DFT results

Cu$_{2}$S$_{2}$Tl in I4/mmm, #139 / r²SCAN / volume 19.2 Å³/atom [observed: volume 19.09 Å³/atom (diffraction)]
GeHfO$_{3}$ in Pm$\bar{3}$m, #221, at the lattice parameters of GeTiO$_{3}$ / PBEsol / calculated band gap 1.81 eV
HgCdSTe in P-4m2 / PBE / density 6.280 g/cm³ / mean distance to the nearest neighbour 2.677 Å / lattice constant a 4.459 Å / lattice constant c 12.57 Å / mean distance from the Cd site to its 4 nearest neighbours 2.721 Å
TiCrN2 in P4/mmm, +2.4% biaxial strain in the (110) plane / LDA / calculated band gap 0.00 eV
rutile titanium dioxide, +0.75% (001) biaxial strain / PBE / lowest optical phonon at the zone centre (negative if imaginary) -118.0 cm⁻¹
hafnium titanate in P2$_{1}$, #4 / PBEsol / volume 10.1 Å³/atom
NbHfPb2O6 in P4/mmm, sheared by +2.25% between the [110] and [001] axes / PBE / density of states within about 0.2 eV of the Fermi level 0.356 states/eV per atom / energy relative to the unstrained cell -0.737 meV/atom / shear stress 0.336 GPa
O$_{4}$SiSn in Cc, #9 / HSE06@PBE / calculated smallest direct gap 4.617 eV
tetragonal NbRu / PBEsol / density of states within about 0.2 eV of the Fermi level 1.159 states/eV per atom / mean Fermi velocity 4.659 10⁵ m/s
Au3Fe in C2/m / PBEsol / magnetic moment 0.76 μB/atom [observed: Au3Fe (alloy, Fm-3m): saturation moment per atom 0.725 μB]
FeNiPt in I4mm, #107 / PBE / magnetic moment 1.30 μB/atom
C$_{2}$NbTa in P$\bar{6}$m2, #187 / r²SCAN / formation energy -0.58 eV/atom